First-principles data

| crystal | space group | method | remark | highest optical phonon frequency at Γ [cm-1] | lab value |
|---|---|---|---|---|---|
| rock-salt lithium chloride | Fm3̄m, cubic | r2SCAN+rVV10 | without LO-TO splitting | 208 | LiCl (Fm-3m): highest zone-centre phonon = 201 cm⁻¹ (film, far-infrared transmission) |
| Mg₃Al₂Si₃O₁₂ garnet | - | r²SCAN | without LO-TO splitting | 1068 | - |
| spinel cadmium dichromium tetraoxide | - | DFT-LDA | without LO-TO splitting | 682 | highest zone-centre phonon = 647 cm⁻¹ (cubic spinel, single crystal, 290 K, Raman scattering) |
| wurtzite beryllium monoxide | P6₃mc, hexagonal | BEEF-vdW | without LO-TO splitting | 872 | highest zone-centre phonon = 1097 cm⁻¹ (bromellite, Raman) |
| elpasolite caesium silver bismuth bromide | - | PBE0 | without LO-TO splitting | 173 | highest zone-centre phonon = 177 cm⁻¹ (by Raman spectroscopy, on a single crystal) |
| orthorhombic cesium sulphate | - | GGA-PBEsol | without LO-TO splitting | 1111 | - |
| rock-salt baria | - | BLYP | without LO-TO splitting | 78 | highest zone-centre phonon = 146 cm⁻¹ (infrared TO mode) |
| rock-salt magnesium monosulfide | Fm3̄m, cubic | BLYP | without LO-TO splitting | 190 | highest zone-centre phonon = 240 cm⁻¹ (infrared spectroscopy) |
| rhombohedral rubidium chlorate (RbClO₃) | R3m, rhombohedral | LAK | without LO-TO splitting | 938 | - |
| chalcopyrite zinc germanium diphosphide | - | PET-OMat, harmonic, on a structure that the potential relaxed and DFT didn't | without LO-TO splitting | 378 | highest zone-centre phonon = 399 cm⁻¹ (optical phonon spectroscopy) |
| monoclinic Ba₂CuTeO₆ | C2/m, monoclinic | PBEsol, harmonic, on the crystal relaxed again in that | without LO-TO splitting | 654 | - |
| chalcopyrite cadmium silicon diphosphide | - | PBE0 | without LO-TO splitting | 492 | - |